Computed values

Zn2STe in P3m1
functional: PBEsol
E<sub>f</sub>: -0.53 eV/atom

HfGe<sub>2</sub>SiO<sub>8</sub> in No. 65, uniaxial [010] strain of +1.2%
functional: PBEsol
unit-cell edge length a: 6.231 angstrom
unit cell dimension b: 6.470 angstrom
unit-cell edge length c: 5.862 angstrom
calculated density: 6.743 g/cm^3
nearest-neighbor distance averaged over all atoms: 1.867 angstrom
shortest Hf–neighbor distance in the first coordination shell: 2.033 angstrom

AuCu3-type LaSn<sub>3</sub>
functional: PBE
orientationally averaged ρλ figure of merit: 9.861 10⁻¹⁶ Ω m²
ν<sub>H</sub>: 0.287
longitudinal wave velocity of the polycrystalline aggregate: 3.529 km s⁻¹
polycrystalline shear wave velocity: 1.930 km s⁻¹
elastic Debye temperature θ<sub>D</sub>: 211.3 K
observed: Debye temperature 205 K (calorimetric, experimental value quoted from Bucher et al.)

SiGe in No. 186
functional: LDA
calculated E<sub>g</sub>^dir: 0.170 eV

InAl<sub>2</sub>Sb<sub>3</sub> in No. 156
functional: PBEsol
unit-cell edge length a: 4.446 angstrom
unit-cell edge length c: 10.87 angstrom
calculated density: 4.766 g/cm^3
nearest-neighbor distance averaged over all atoms: 2.690 angstrom
shortest Sb–neighbor distance in the first coordination shell: 2.658 angstrom
maximum first-shell Sb–neighbour separation r<sub>max</sub>: 2.814 angstrom

LiAgCl2 in P4/mmm
functional: MACE-MPA-0+D3(BJ) (machine-learned potential)
E<sub>f</sub>: -1.26 eV/atom

Sr<sub>3</sub>Al<sub>3</sub>Si<sub>2</sub>TaO<sub>14</sub> in No. 150, cell parameters taken from Sr<sub>3</sub>Ga<sub>3</sub>Si<sub>2</sub>TaO<sub>14</sub>
functional: PBEsol
nearest-neighbor distance averaged over all atoms: 1.823 angstrom
average nearest-neighbor distance at the 4-coordinate Al site: 1.786 angstrom

Hf<sub>2</sub>Ag in No. 139, pressurized to 3 GPa
functional: PBEsol
volume: 19.4 A^3/atom

V<sub>3</sub>W<sub>4</sub>N<sub>7</sub> in No. 156, uniaxial [0001] strain of +1.6%
functional: PET-OMat-S (machine-learned potential)
volume: 9.8 A^3/atom

In2GaAl2Sb5 in Imm2
functional: PBE
unit-cell edge length a: 4.525 angstrom
unit cell dimension b: 22.61 angstrom
unit-cell edge length c: 6.360 angstrom
calculated density: 4.911 g/cm^3
nearest-neighbor distance averaged over all atoms: 2.724 angstrom
shortest In–neighbor distance in the first coordination shell: 2.833 angstrom

Sn<sub>3</sub>Ge<sub>3</sub>N<sub>8</sub> in No. 166
functional: PBE
C<sub>33</sub>: 397.9 GPa
C<sub>44</sub>: 107.1 GPa
ν<sub>H</sub>: 0.221
Vickers hardness H<sub>V</sub> from an empirical formula: 18.37 GPa
longitudinal wave velocity of the polycrystalline aggregate: 7.060 km s⁻¹
polycrystalline shear wave velocity: 4.224 km s⁻¹

SrCu<sub>2</sub>B<sub>2</sub>O<sub>6</sub> in No. 140
functional: MACE-MPA-0 (machine-learned potential)
remark: not the ground state
E<sub>f</sub>: -2.05 eV/atom

In<sub>2</sub>Al<sub>2</sub>AsSb<sub>3</sub> in No. 25
functional: PBEsol
remark: without LO-TO splitting
highest phonon wavenumber at q = 0 (without LO–TO splitting): 322 cm⁻¹

EuPtAlZn<sub>2</sub> in No. 44
functional: PBEsol
calculated density: 8.943 g/cm^3
nearest-neighbor distance averaged over all atoms: 2.637 angstrom
unit-cell edge length a: 4.008 angstrom
unit cell dimension b: 4.202 angstrom
unit-cell edge length c: 11.13 angstrom
d<sub>avg</sub> (Zn site to first-shell neighbours): 2.566 angstrom

HfVN<sub>2</sub> in No. 40
functional: PBE
magnetic moment: 0.09 μB per atom

NaBiZr<sub>2</sub>O<sub>6</sub> in No. 38
functional: PBE0
calculated energy band gap: 5.42 eV

luzonite-type In3GaAs4 in P-43m
functional: PBEsol
bulk modulus B<sub>0</sub>: 58 GPa

Ba<sub>2</sub>AlTaSe<sub>6</sub> in No. 123, pressurized to 1 GPa
functional: SevenNet-0 (machine-learned potential)
volume: 26.9 A^3/atom

TaNbCN in P4/mmm
functional: MACE-MPA-0 (machine-learned potential)
remark: without LO-TO splitting
highest phonon wavenumber at q = 0 (without LO–TO splitting): 460 cm⁻¹

HfTiS<sub>4</sub> in No. 164, uniaxial [0001] strain of +1.2%
functional: r2SCAN+rVV10
volume: 21.0 A^3/atom

PbHgSe<sub>2</sub>, sheet, in-plane strain: +0.75%, biaxial
functional: PET-MAD-S 1.6 (machine-learned potential)
remark: without LO-TO splitting
highest phonon wavenumber at q = 0 (without LO–TO splitting): 172 cm⁻¹

YLu<sub>3</sub>Ni<sub>4</sub>Sb<sub>4</sub> in No. 215, pressurized to 12 GPa
functional: HSEsol
calculated energy band gap: 0.42 eV

HfCoSi in No. 216, under biaxial strain of -0.75% in the (110) plane
functional: PBEsol
magnetic moment: 0.25 μB per atom

Th3Ge2 in P4/mbm, -2.25% biaxial strain in the (001) plane, other dimensions held
functional: PBEsol
remark: without LO-TO splitting
highest phonon wavenumber at q = 0 (without LO–TO splitting): 220 cm⁻¹

ZrC in No. 166
functional: LDA
E<sub>f</sub>: 0.22 eV/atom
observed: ZrC (Fm-3m): formation enthalpy -44.4 kcal/mol (298 K)

Rb<sub>2</sub>WCl<sub>6</sub> in No. 225
functional: MACE-MPA-0 (machine-learned potential)
volume: 30.4 A^3/atom
observed: volume 27.42 Å³/atom (293 K, diffraction)

PbLaTi<sub>2</sub>O<sub>6</sub> in No. 155
functional: PBE
remark: doubtful: it includes the strain energy of another functional's geometry
E<sub>f</sub>: -2.73 eV/atom

MnCo in No. 123, under biaxial strain of -2% in the (110) plane
functional: MEAM (force field)
energy relative to the unstrained structure: 5.737 meV/atom
average in-plane stress (tensile positive): -4.159 GPa

YScGaN<sub>3</sub> in No. 107
functional: PBE
volume: 12.5 A^3/atom

GaP in No. 205, cell parameters taken from GaAs
functional: r2SCAN
calculated E<sub>g</sub>^dir: 0.303 eV
observed: unstrained GaP (zincblende, F-43m): smallest direct gap 2.78 eV (300 K, at zone centre)

MnCoPt<sub>6</sub> in No. 99
functional: SevenNet-l3i5 (machine-learned potential)
E<sub>f</sub>: -0.22 eV/atom

InB<sub>5</sub>N<sub>2</sub>Sb<sub>4</sub> in No. 156
functional: PBEsol
volume: 15.9 A^3/atom